DFT results

Task: estimate the GGA-PBE result for orthorhombic ordered W0.75Mo0.25Si2 (010) [Cmmm] (3.9 Å thick film).
Answer: mean NN distance 2.515 Å, separation of the film's two opposite outermost atomic planes 2.492 Å and minimum distance between any two atoms 2.462 Å

Q: What does GGA-PBE give for CsAlBr4 [Pnma]?
A: The volume is 42 Å3/atom.
Experimentally, it has a volume of 38.05 Å³/atom (293 K, diffraction).

Q: What does GGA-PBE give for monoclinic ordered Sc0.5In0.5N (010) [C2/m] (8.2 Å thick film)?
A: The work function Φ is 4.2 eV.

Q: What does PET-OMAD-S (machine-learned potential) give for rhombohedral ordered Cs0.5Rb0.5F (11-20) [R-3m] (8.4 Å thick film)?
A: The surface energy is 0.3 J/m2.

Task: estimate the r2SCAN+D3(BJ) result for trigonal ordered HfS0.5SeTe0.5 [P3m1].
Answer: lattice parameter along the a axis 3.767 Å and length of lattice vector c 12.60 Å

Task: estimate the r²SCAN result for Al substituting for Zn in CdZnSeTe [R3m] (25% Al) (remark: doubtful).
Answer: net spin magnetisation per cell 0.177 μB and maximum atom-resolved spin moment 0.019 μB

Task: estimate the vdW-DF-cx result for trigonal TiNb2AlC2 [P3m1].
Answer: N(E) within ~0.4 eV of EF 0.339 states/eV per atom

Task: estimate the revPBE result for Mn2B [I4/mcm] (remark: doubtful).
Answer: N(E) within ~0.2 eV of EF 0.838 states/eV per atom

Task: estimate the B3LYP result for monoclinic AlIn5P3As3 [Cm] (remark: doubtful: it includes the strain energy of another functional's geometry).
Answer: excess enthalpy over a mechanical mixture of Cm In2PAs and Cm Al2PAs 18.98 meV/atom

Q: What does GGA-PBE give for a free-standing 2D crystal of orthorhombic germanium monoselenide (3L)?
A: The VBM depth below vacuum is 4.5 eV.
Experiment gives GeSe (orthorhombic (GeS-type, Pnma)) an ionisation energy of 5.47 eV (photoemission).

Task: estimate the GGA-PBE result for rhombohedral SnSi4C3Ge2 (11-20) [R3m] (3.5 Å thick film).
Answer: CBM depth below vacuum 4.0 eV

Q: What does GGA-PBEsol give for Ga2AlP3 [P63mc]?
A: The lattice parameter along the a axis is 3.840 Å and the length of lattice vector c is 18.99 Å.

Q: What does SevenNet-l3i5+D3(BJ) (machine-learned potential) give for β-germanium(IV) nitride?
A: The volume is 12 Å3/atom.

Task: estimate the MACE-MPA-0 (machine-learned potential) result for rhombohedral Fe2Co2PdPtMn2 [R3m].
Answer: C44 51.08 GPa and ω_max(Γ) of the simulation cell 217.8 cm^-1

Q: What does LDA give for the (11-20) surface of VNiF [R3m] (3.9 Å film)?
A: The N(E) within ~0.2 eV of EF is 1.331 states/eV per atom.

Task: estimate the PET-MAD-S 1.6+D3(BJ) (machine-learned potential) result for a free-standing 2D crystal of 3R-molybdenum(IV) sulfide (5L).
Answer: cleavage energy Ecl 0.5 J/m2

Q: What does vdW-DF-cx give for a free-standing 2D crystal of rhombohedral CuAl2S4 [R3m] (2L)?
A: The cleavage energy Ecl is 0.9 J/m2.

Task: estimate the GGA-PBE result for orthorhombic RuGeS (100) [Pmn2_1] (7.4 Å thick film).
Answer: VBM depth below vacuum 4.5 eV

Task: estimate the rev-vdW-DF2 result for monoclinic Bi5SbSeTe8 [Cm] (remark: doubtful: it includes the strain energy of another functional's geometry).
Answer: heat of formation -0.2 eV per atom

Task: estimate the HSE06@PBE result for the (11-20) surface of AlBP2 [P3m1] (7.0 Å film).
Answer: VBM depth below vacuum 5.7 eV

Q: What does LDA give for neutral Vac(B) (site 1 of 2) in orthorhombic LiB4Ge [Pmmm] (24-atom simulation cell)?
A: The N(E) within ~0.4 eV of EF is 0.204 states/eV per atom.

Task: estimate the r²SCAN result for a (001) slab of erlichmanite (osmium disulfide) (11.2 Å thick film).
Answer: CBM depth below vacuum 4.4 eV

Task: estimate the GGA-PBEsol result for monoclinic ordered ZnS0.5Se0.5 (010) [Cm] (5.8 Å thick film).
Answer: VBM depth below vacuum 6.0 eV

Q: What does GGA-PBEsol give for monoclinic Cd2ZnS3 (100) [C2] (6.0 Å thick film)?
A: The VBM depth below vacuum is 6.0 eV.